DFT results

- PbMnF$_6$ (Fm-3m): r2SCAN+U magnetic moment per atom 0.0 μ_B/atom
- BiSeCl (Pnma): r2SCAN+rVV10 formation energy per atom -0.8 eV per atom
- LiMnOF (P3m1): r2SCAN+U stabilization energy of the most stable spin configuration found, collinear or not, relative to the trial's own configuration 10.3 meV per magnetic atom, noncollinear stabilization energy with the crystal structure held fixed 15.1 meV per magnetic atom, angle between the nearest non-collinear spins 120 degrees, energy lowering from the most stable collinear to a non-collinear spin structure 10.3 meV per magnetic atom, stabilisation energy of non-coplanar magnetic order with respect to the lowest-energy planar or collinear order 0.0 meV per magnetic atom, energy of the FM state above the lowest magnetic order (collinear or noncollinear) 133 meV per magnetic atom
- Cs4BaEuTe4 (I222): DFT (PBE) magnetic moment per atom 0.7 μ_B/atom
- LiFe$_3$As$_2$ (P4mm): DFT (PBE) max. atomic moment 2.61 Bohr magnetons, J$_s$ 0.00 T, unsigned degree of spin polarisation at E$_F$ 0.0 %, energetic preference for ferromagnetism over the lowest-lying alternative ordering -22 meV per magnetic atom
- epsilon-FeO(OH) (Pmn21): r2SCAN+rVV10 V/N 8 A^3/atom [experiment: volume 8.19 Å³/atom (diffraction)]
- Hg$_2$CdO$_3$ (Ama2): r2SCAN+rVV10 G-modulus 13 GPa, modulus of elasticity 36 GPa
- U$_3$Si$_2$ (P4/mbm): DFT (r2SCAN) max. atomic moment 2.13 Bohr magnetons, J$_s$ 0.00 T, unsigned degree of spin polarisation at E$_F$ 0.0 %, energetic preference for ferromagnetism over the lowest-lying alternative ordering -21 meV per magnetic atom
- K2Pt3Sb (P-1): r2SCAN+rVV10 density ρ 8.68 g cm⁻³, atomization energy per atom 4.22 eV per atom, total DOS at the Fermi energy 0.275 per eV per atom
- BiNiO$_3$ (R3c): r2SCAN+U formation energy per atom -1.1 eV per atom
- Fe$_4$Pt (R-3m): DFT (PBE) density ρ 10.85 g cm⁻³, energy above the lowest-energy combination of other phases 23 meV atom⁻¹, atomization energy per atom 5.11 eV per atom, total DOS at the Fermi energy 0.71 per eV per atom
- Ba2LuVO6 (Fm-3m): r2SCAN+rVV10 formation energy per atom -3.3 eV per atom
- scheelite-type HfSiO4 (I41/a): DFT (r2SCAN) (remark: without LO-TO splitting) maximum zone-center phonon frequency (no LO-TO splitting) 900 1/cm [experiment: HfSiO4 (I41/amd): highest zone-centre phonon 1018 cm⁻¹ (Raman spectroscopy)]
- GdPtCu3Zn (R3m): r2SCAN+rVV10 calculated electronic band gap 0.0 eV
- LaRhSi (P2$_1$3): r2SCAN+rVV10 magnetic moment per atom 0.0 μ_B/atom
- La$_3$BeO (Pm-3m): DFT (r2SCAN) V/N 25 A^3/atom